Simulation summary

1. chalcopyrite silver aluminum diselenide, uniaxially strained by -1% along [001]: DFT (PBEsol) volume 24.0 Å³/atom; vs experiment: unstrained AgAlSe2 (I-42d): volume = 23.83 Å³/atom (diffraction)
2. LiMgSeH in R-3m: PBEsol+D3(BJ) volume 17.1 Å³/atom
3. TiP4 (titanium phosphide) in Cmmm, #65: rVV10 volume 16.9 Å³/atom
4. Zr2TaVGe2 (zirconium tantalum vanadium germanide) in Immm, #71: SG4 volume 17.3 Å³/atom
5. Zn3SnS4 (zinc tin sulfide) in Pm-3m, #221: r2SCAN meta-GGA volume 18.2 Å³/atom
6. Bi in Pnma, started as P21/m: DFT (PBEsol) volume 33.2 Å³/atom; vs experiment: Bi (R-3m): volume = 35.07 Å³/atom (78 K, diffraction)
7. intermetallic WRu3 in Pm-3m, #221: r2SCAN meta-GGA volume 14.1 Å³/atom
8. intermetallic CaPtAl2 in Cmcm, #63: HSEsol volume 19.5 Å³/atom
9. SrCaSn4O10 (strontium calcium tin oxide) in P1, #1: rigid-ion Morse (force field) volume 13.4 Å³/atom
10. TaRh2 in Pnma: DFT (PBEsol) volume 14.8 Å³/atom
11. MoW2Se3Te3 in P3m1, #156: SCAN+rVV10 volume 23.0 Å³/atom
12. CrTa2CN2 in I4/mmm: HSE06 hybrid DFT (remark: doubtful) volume 10.5 Å³/atom
13. Ga4Fe4C in I4/mmm: DFT (PBEsol) volume 11.8 Å³/atom
14. CsRbNiH4 in I-4m2: DFT (PBEsol) volume 20.8 Å³/atom
15. MgGa2O4 (magnesium gallium oxide) in R3m, #160: r2SCAN meta-GGA volume 10.3 Å³/atom
16. ScTiHf2Pd12 in I4/mmm: r2SCAN meta-GGA volume 15.5 Å³/atom